PBEsol+D3(BJ) run on BeZnSe2 (I-42d) finished: calculated bandgap = 2.3 eV
LAK run on AlPb₃ (Pm3̄m) finished: calculated bandgap = 0.0 eV
rev-vdW-DF2 run on Cu2Sb-type MnAlGe (P4/nmm) finished: calculated bandgap = 0.0 eV; vs observed: band gap 0 eV (metallic, no gap)
HSE06 run on zinc-blende ZnS (F4̄3m) finished: calculated bandgap = 3.5 eV; vs observed: band gap 3.6 eV (β, 0 K)
r²SCAN run on HfPtS₂Se₂ (Pm) finished: calculated bandgap = 0.8 eV
LDA run on CdSSe₃Te₂Zn₅ (Cm) finished: calculated bandgap = 0.8 eV
PBE0@PBE run on CNa₄O₆Zr (C2) finished: calculated bandgap = 5.8 eV
SCAN run on GeN₄SiZn₂ (Pc) finished: calculated bandgap = 3.0 eV
HSE06@PBE run on Ruddlesden-Popper O₄Sr₂Zr (I4/mmm) finished: calculated bandgap = 5.1 eV
PBE+rVV10L run on Mo₂STe₇W₂ (Pm) finished: calculated bandgap = 0.0 eV
optB88-vdW run on 1T-hafnium diselenide, 2D form, 4L finished: calculated bandgap = 0.6 eV; vs observed: bulk HfSe2 (CdI2 type, P-3m1): band gap 1.13 eV (indirect, optical absorption)
PBE+D3(BJ) run on Ag₂BiLi₄Pb (R3m) finished: calculated bandgap = 0.0 eV
HSE06 run on Ga₈S₄Se₃Te, 2D form finished: calculated bandgap = 2.8 eV
SCAN run on Ga₃InO₆ (R3) finished: calculated bandgap = 2.8 eV; vs observed: In0.5Ga1.5O3 (alloy, monoclinic beta-Ga2O3 type (dominant), C2/m): band gap 4.55 eV (film)
PBE run on Ga3PAsSb (Cm), (010) surface, 4.1 Å film finished: calculated bandgap = 1.4 eV
HSE06@PBE run on MoS₄W (Pm), 2D form, 1L finished: calculated bandgap = 2.4 eV; vs observed: MoS4W (alloy, P63/mmc): band gap 2.2 eV (1 layer, 300 K, scanning tunnelling spectroscopy)